orthorhombic InAlPAs (space group Pmm2) | LDA | theoretical minimum direct energy gap 1.101 eV
Tl2CdSnTe4 (space group I-42m) | HSE06 | theoretical minimum direct energy gap 0.501 eV
RbHS (space group Cmcm), +2% biaxial strain in the (001) plane | BEEF-vdW | theoretical minimum direct energy gap 3.087 eV
4H-stannic sulfide | DD-RSH-CAM | theoretical minimum direct energy gap 2.674 eV [experiment: SnS2 (CdI2 type (C6), P-3m1): smallest direct gap 2.88 eV (direct transition, optical absorption)]
cubic NbOsP (space group F$\bar{4}$3m) | HSE06 | theoretical minimum direct energy gap 2.274 eV | hole conductivity effective mass (directional harmonic mean) 0.466 m_0 | arithmetic mean of the Voigt and Reuss shear moduli 88.46 GPa | Young's modulus E in the Hill approximation 236.3 GPa | C$_{11}$ 330.3 GPa | C$_{12}$ 194.2 GPa
rhombohedral CdBi$_2$HfO$_6$ (space group R3), same cell size and shape as MgBi$_2$HfO$_6$ | TPSSh | theoretical minimum direct energy gap 3.918 eV
Sr3La4O9 (space group R32) | r2SCAN | theoretical minimum direct energy gap 3.534 eV
trigonal ZnSiN$_2$ (zinc silicon nitride) (space group P3m1), +0.75% [11$\bar{2}$0] uniaxial strain | HSE06 | theoretical minimum direct energy gap 2.027 eV
monoclinic MgCd$_2$HgTe$_4$ (space group Pm), 4 GPa | BEEF-vdW | theoretical minimum direct energy gap 0.699 eV
hexagonal LaSeF (lanthanum fluoroselenide) (space group P6$_3$mc) | r2SCAN | theoretical minimum direct energy gap 3.102 eV [experiment: LaSeF (P4/nmm): band gap 2.3 eV (powder, diffuse reflectance)]
trigonal Na$_2$ThP$_2$ (space group P$\bar{3}$m1), +3% [0001] uniaxial strain | RS-DDH | theoretical minimum direct energy gap 2.285 eV
CsPbBiF6 (space group P312) | HISS | theoretical minimum direct energy gap 5.269 eV
PbCu2SiSe2Te2 (space group C2) | HSE06 | theoretical minimum direct energy gap 1.469 eV
orthorhombic Ag$_2$SeO$_4$ (silver(I) selenate) (space group Fddd) | evGW@r²SCAN | theoretical minimum direct energy gap 3.151 eV
orthorhombic Sc$_6$AlN$_7$ (space group Immm) | HSE06 | theoretical minimum direct energy gap 1.456 eV
rhombohedral In$_2$Al$_2$P$_3$As (space group R3m), uniaxial strain ∥ [0001]: +2%, transverse dimensions constant | DD-RSH-CAM | theoretical minimum direct energy gap 1.535 eV
monoclinic Al$_2$S$_2$ClBr (space group Cm) | HSE06+D3 | theoretical minimum direct energy gap 4.463 eV
monoclinic Ag$_2$Sc$_2$S$_3$Se (space group C2), (001)-plane biaxial strain: +1% | PBEsol0 | theoretical minimum direct energy gap 3.714 eV
tetragonal SrGa$_2$S$_4$ (strontium gallium sulfide) (space group I422) | r²SCAN+D3(BJ)-ATM | theoretical minimum direct energy gap 3.326 eV
tetragonal Ba$_3$PtO$_4$ (space group I4/mmm), (001)-plane biaxial strain: +0.5% | HSE06 | theoretical minimum direct energy gap 3.058 eV | strain energy per atom 0.879 meV/atom | average of the two in-plane principal stresses (tension taken as positive) 1.537 GPa
rhombohedral MgCdSSe (space group R3m), (0001)-plane biaxial strain: -0.75% | HSE06 | theoretical minimum direct energy gap 2.312 eV | strain energy per atom 0.998 meV/atom | average of the two in-plane principal stresses (tension taken as positive) -0.732 GPa
orthorhombic Zr$_2$TiSiO$_8$ (space group C222) | HSE06 | theoretical minimum direct energy gap 4.177 eV
hexagonal YGaAlN$_3$ (space group P6$_3$mc) | BLYP | theoretical minimum direct energy gap 2.458 eV
monoclinic Ba$_2$HgO$_2$Br$_2$ (space group C2/m) | HSE06 | theoretical minimum direct energy gap 5.116 eV